| Crystal | Symmetry | Case | Method | Remark | Result | measured |
|---|---|---|---|---|---|---|
| Pb3GeO8 | P-4m2 | - | DFT (PBEsol) | - | volume 15 Å³ per atom | - |
| Al2PN | P4/mmm | - | LDA (VWN) | - | density of states within about 0.4 eV of the Fermi level 0.190 states/eV per atom | - |
| NiPt | R-3m | - | LDA+SOC | - | density of states within about 0.2 eV of the Fermi level 1.645 states/eV per atom; largest spin moment on one atom 0.686 μB; largest orbital moment on one atom, in size 0.065 μB | Ni0.5Pt0.5 (alloy, Fm-3m): ordered moment 0.28 μB (for Ni, magnetic diffuse neutron scattering) |
| alpha-GaAgO2 | R-3m | - | r2SCAN+D3(BJ) | - | volume 12 Å³ per atom | GaAgO2 (Pna21): volume 13.59 Å³/atom (293 K, diffraction) |
| AgSrSi | P63/mmc | - | r2SCAN meta-GGA | - | resistivity at 300 K 30 μΩ cm | - |
| Al2RuTi | P4/mmm | - | PET-OMAD-S (machine-learned potential) | - | volume 15 Å³ per atom | - |
| K2Ba2BiSb | P-4m2 | - | PET-MAD-S 1.6 (machine-learned potential) | without LO-TO splitting | top optical phonon 137 cm⁻¹ | - |
| Cd4Sr4SiGe3 | I4mm | at the lattice parameters of Ca4Cd4SiGe3 | DFT-LDA | - | density of states within about 0.4 eV of the Fermi level 0.268 states/eV per atom | - |